{"compound": "TaW2Ge2Si4", "space_group": "Cm", "system": "(010) surface, 9.2 Å film", "method": "MACE-MPA-0 (machine-learned potential)", "specific surface energy [J m⁻²]": 1.64}
{"compound": "Ga3P2As", "space_group": "Cm", "system": "neutral gallium-on-arsenic antisite (GaAs) (site 2 of 2), 36-atom cell, chemical potentials of the pure elements", "method": "DFT-PBEsol", "remark": "doubtful", "formation energy [eV]": 1.95}
{"compound": "Ba2ScTaO6", "space_group": "P4/mmm", "system": "chlorine-on-oxygen substitution (ClO) (next to 1 Ta), site fraction 1/24", "method": "HSE06+D3(BJ)-ATM", "computed widest DOS gap near the Fermi level EF [eV]": 2.192, "computed energy separation between the highest filled and lowest empty states [eV]": 0.000, "measured": "undoped Ba2ScTaO6 (Fm-3m): band gap = 4.66 eV (powder, diffuse reflectance)"}
{"compound": "wurtzite InN", "space_group": "P63mc", "system": "(11-20) surface, 3.5 Å film", "method": "DFT-PBEsol", "ionisation energy [eV]": 5.54}
{"compound": "In", "space_group": "P63/mmc", "method": "PBE+D3", "computed bandgap [eV]": 0.00, "measured": "In (phase not stated): band gap = 0 eV (a metal, no gap)"}
{"compound": "NbRu3", "space_group": "P4/mmm", "system": "copper-on-ruthenium substitution (CuRu) (site 2 of 2), -1.6% biaxial strain in the (001) plane, 1/24 doping", "method": "DFT-r2SCAN", "average DOS within approximately ±0.4 eV of the Fermi level [states/eV per atom]": 0.979}
{"compound": "Ni6In2BiSb", "space_group": "Pmm2", "method": "SevenNet-l3i5 (machine-learned potential)", "mean atomic volume [Å³ per atom]": 16.3}
{"compound": "AgSbO3", "space_group": "Fd-3m", "method": "DFT-r2SCAN", "remark": "doubtful", "computed widest DOS gap near the Fermi level EF [eV]": 0.948, "computed energy separation between the highest filled and lowest empty states [eV]": 0.948, "measured": "band gap = 2.3 eV (powder, spectroscopic ellipsometry)"}
{"compound": "(110) Li3Ag surface", "space_group": "Fm-3m", "system": "slab thickness = 11.3 Å", "method": "PBE+D4", "remark": "doubtful: it includes the strain energy of another functional's geometry", "specific surface energy [J m⁻²]": 0.69}
{"compound": "(010) AgTlTe surface", "space_group": "Pnma", "system": "slab thickness = 4.8 Å", "method": "MACE-MPA-0 (machine-learned potential)", "specific surface energy [J m⁻²]": 0.14}
{"compound": "(10-10) TaMoN2 surface", "space_group": "P-3m1", "system": "slab thickness = 9.9 Å", "method": "DFT-PBE", "E_vac − EF [eV]": 4.21}
{"compound": "(0001) GaP surface", "space_group": "R-3m", "system": "slab thickness = 12.9 Å", "method": "WC", "remark": "doubtful: it includes the strain energy of another functional's geometry", "specific surface energy [J m⁻²]": 1.51, "measured": "GaP (zinc-blende, F-43m): surface energy = 1.9 J/m² ((110) face)"}